We ran LDA on LiAlS2 in I-42d (remark: without LO-TO splitting) and found that its top optical phonon is 449 cm-1.
We ran PBEsol+SOC on CoV in Pm3̄m, cubic (uniaxial strain ∥ [110]: -1%) and found that its theoretical band gap is 0.00 eV.
We ran r²SCAN on CuInSiTe₄ in I4̄, tetragonal and found that its theoretical band gap is 1.29 eV.
We ran PET-OMat-S+D3(BJ) (machine-learned potential) on N₂O₆Zn in Pa3̄, cubic (uniaxial strain ∥ [110]: -1.6%) and found that its energy relative to the unstrained cell is 0.311 meV/atom and its uniaxial stress, positive in tension is -0.543 GPa.
We ran LDA on C₁₀H₈N₂S in P1̄, triclinic (1.5 GPa) and found that its theoretical smallest direct gap is 2.936 eV.
When unstrained FeNi3 (Pm-3m) is measured, the ordered moment is 2.97 μB (for Fe, neutron diffraction). We ran r²SCAN on FeNi₃ in P4/mmm, tetragonal (at the lattice parameters of FePt₃) (remark: doubtful) and found that its density of states within about 0.4 eV of the Fermi level is 1.120 states/eV per atom, its spin polarisation near the Fermi level is -27.91 %, its largest spin moment on one atom is 3.623 μB and its orbital moment of the most magnetic element is 0.063 μB.
When Co5Al4Ge in P4/mmm (spins ferromagnetic) is calculated with BEEF-vdW, the net moment is 0.14 μB/atom.
When CdS₄Sn₃ in P4̄3m, cubic is calculated with TASK, the onset of strong absorption (10 per μm) is 2.446 eV, the reflectance at 589 nm is 24.81 %, the refractive index at 589 nm is 2.960, the extinction coefficient at 589 nm is 0.254, the refractive index at 193 nm is 1.693 and the extinction coefficient at 193 nm is 1.782.
When cubic perovskite SrFeO3 in Pm-3m (-1% biaxial strain in the (111) plane) is calculated with r²SCAN, the volume is 11.1 Å³/atom.
We ran r²SCAN on Au₂Bi₂NaRb₃ in Pm, monoclinic and found that its energy of formation is -0.48 eV/atom.
When PtTa in Pm3̄m, cubic is calculated with HSE12, the density of states within about 0.2 eV of the Fermi level is 0.960 states/eV per atom and the mean Fermi velocity is 5.943 10⁵ m/s.
When LaNiIn in P-62m is calculated with MACE-MPA-0 (machine-learned potential), the volume is 22.5 Å³/atom.